First-principles data

Hf3NbSe8 [P-6m2, #187] was studied in rev-vdW-DF2, where its volume equals 24 Å³/atom.

La4Ni4Ge2AsP [Imm2] (+0.8% uniaxial strain along [010]) was studied in PBEsol, where its volume equals 20 Å³/atom.

M'-LuTaO4 [P2/c] (+2% biaxial strain in the (100) plane) was studied in r2SCAN, where its volume equals 12 Å³/atom. In experiments on unstrained LuTaO4 (P2/c), the volume is 11.92 Å³/atom (diffraction).

InAlCl6 [C2, #5] was studied in r2SCAN+D3(BJ), where its volume equals 24 Å³/atom.

Br [Cmce] (at 1 GPa) was studied in HSE06+D3, where its volume equals 32 Å³/atom. When Br (Cmce) at ambient pressure is measured, the volume is 32.25 Å³/atom (80 K, diffraction).

D022 TaPd3 (+0.8% [100] uniaxial strain) was studied in SevenNet-l3i5 (machine-learned potential), where its volume equals 16 Å³/atom. When unstrained TaPd3 (I4/mmm) is measured, the volume is 15.01 Å³/atom (diffraction).

Within PBEsol, CaMnF6 [Fm-3m, #225] is found to have a volume of 17 Å³/atom.

Within rVV10, Si2H8NO2P [P2_1/c, #14] is found to have a volume of 11 Å³/atom.